Q: What does PBEsol give for Ti4CoCu (P4/mmm) (+1% biaxial strain in the (110) plane, other dimensions held)?
A: The total magnetic moment per atom is 0.05 μ_B/atom.

Q: What does PET-OMat-S (machine-learned potential) give for Ag12NbZrSb2 (I4/mmm)?
A: The formation energy is 0.13 eV per atom.

Task: estimate the PET-MAD-S 1.6 (machine-learned potential) result for AlB2-type tantalum diboride (P6/mmm) (remark: without LO-TO splitting).
Answer: highest optical phonon frequency at Γ 831 cm^-1

Q: What does HSE06 give for CrCoCu2O4 (P-3m1) (parallel spins)?
A: The theoretical bandgap is 2.48 eV.

Task: estimate the rVV10 result for Sr2CdO2I2 (C2/m).
Answer: V/N 26.2 Å³/atom

Task: estimate the MACE-MPA-0 (machine-learned potential) result for Al2SnNi4Y (R-3m) (at the lattice parameters of YNi4GaAl2).
Answer: bulk modulus K 135 GPa

Task: estimate the r2SCAN result for VAlNa2O4 (P2/m) (remark: not the ground state).
Answer: average DOS within approximately ±0.4 eV of the Fermi level 0.363 states/eV per atom and highest spin moment of any atom 1.769 μ_B

Task: estimate the N12-SX result for NbTaO (P4mm).
Answer: theoretical bandgap 0.00 eV

Task: estimate the r2SCAN result for GeF4 (germanium tetrafluoride) (C2/c) (remark: doubtful: it includes the strain energy of another functional's geometry).
Answer: formation energy -2.49 eV per atom

Task: estimate the HSE06 result for Sn2SrSe3 (Immm) (-2.4% [010] uniaxial strain).
Answer: V/N 28.1 Å³/atom

Task: estimate the HSE06 result for HgMg3S3Se (Amm2).
Answer: V/N 24.3 Å³/atom

Task: estimate the PBEsol+DMFT result for MoWO5 (Pmma).
Answer: highest long-lived on-site d-electron moment in the paramagnetic (PM) phase 0.337 μ_B, highest instantaneous on-site magnetic moment of the d electrons 1.666 μ_B and mass enhancement m*/m 1.220

Task: estimate the r2SCAN result for Bi5Sc10Sb3Te2 (Amm2).
Answer: formation energy -1.04 eV per atom

Task: estimate the HSE06+BSE result for zircon scandium vanadate (-1.2% [001] uniaxial strain).
Answer: lowest direct exciton binding energy 0.533 eV, power reflection coefficient at 589 nm 15.46 % and n at 589 nm 2.296

Task: estimate the LDA result for AlCuZr2 (P4/mmm).
Answer: formation energy -0.33 eV per atom

Q: What does HSE06 give for CuCo6Ti5 (Immm) (-1.5% [001] uniaxial strain)?
A: The average DOS within approximately ±0.4 eV of the Fermi level is 0.384 states/eV per atom, the E_strain is 2.069 meV per atom and the uniaxial stress (tension positive) is -3.501 GPa.

Q: What does HSE06 give for NbBAsO (P4/nmm) (remark: doubtful: it includes the strain energy of another functional's geometry)?
A: The formation energy is -0.20 eV per atom.

Task: estimate the HSE06 result for Al4PtCoRh2 (R-3m) ((0001) in-plane biaxial strain of +1%).
Answer: theoretical bandgap 0.00 eV

Q: What does PET-MAD-S 1.6 (machine-learned potential) give for In3AgSb3 (I4mm) (remark: doubtful: it relaxed to a cell whose proportions differ from the given one's by over 8%)?
A: The V/N is 25.5 Å³/atom.

Task: estimate the r2SCAN result for CrTi2HfN4 (R3m) (at 6 GPa).
Answer: V/N 9.7 Å³/atom

Q: What does LDA give for SnPbMgTe3 (P3m1) (+3% [0001] uniaxial strain)?
A: The V/N is 29.4 Å³/atom.

Q: What does SOGGA11 give for SnCdPb2Se2S2 (Pm) ((100) in-plane biaxial strain of -0.8%)?
A: The E_strain is 0.910 meV per atom and the ⟨σ_∥⟩ (tension positive) is -0.572 GPa.

Task: estimate the WC result for Cd8S6TeSe (Pm) (remark: doubtful: it includes the strain energy of another functional's geometry).
Answer: formation energy -0.60 eV per atom

Task: estimate the HSEsol+SOC result for W3Mo3Si2 (R32).
Answer: average DOS within approximately ±0.2 eV of the Fermi level 0.322 states/eV per atom

Task: estimate the PBEsol result for B5PAs2Sb2 (I-4m2).
Answer: shear sound speed (polycrystalline) 4.519 km s⁻¹ and Debye temperature Θ_D from the average sound velocity 602.9 K

Q: What does r2SCAN give for PtGe3SSe3 (Cm) (remark: doubtful: it relaxed to a cell whose proportions differ from the given one's by over 8%)?
A: The CBM effective mass is 0.45 mₑ.

Task: estimate the PET-OMat-S (machine-learned potential) result for TaTi5 (Amm2).
Answer: V/N 17.5 Å³/atom

Q: What does LAK give for AuFe2WN (P4/mmm) (remark: not the ground state)?
A: The formation energy is 0.12 eV per atom.

Task: estimate the PET-OMat-S (machine-learned potential) result for ZnPdO2 (R-3m).
Answer: V/N 12.0 Å³/atom

Q: What does r2SCAN give for AgCo6 (C2/m)?
A: The average DOS within approximately ±0.2 eV of the Fermi level is 0.732 states/eV per atom, the spin polarisation near the Fermi level is -64.57 % and the highest spin moment of any atom is 1.940 μ_B.

Q: What does PET-OMat-S (machine-learned potential) give for monoclinic cobalt monogermanide?
A: The formation energy is -0.22 eV per atom.

Q: What does HSE06 give for geikielite (magnesium titanate) (R-3) (R-3 ordered phase, 25% dissimilar pairs)?
A: The a is 5.043 Å, the lattice parameter c is 13.87 Å, the density is 3.920 g/cm^3 and the nearest-neighbor distance averaged over all atoms is 1.898 Å.
In the lab, MgTiO3 (hexagonal, R-3) shows a density of 3.85 g/cm³ (298 K). In the lab, MgTiO3 (ilmenite, R-3) shows a = 5.054, c = 13.898 Å (ceramic, hexagonal setting, X-ray diffraction).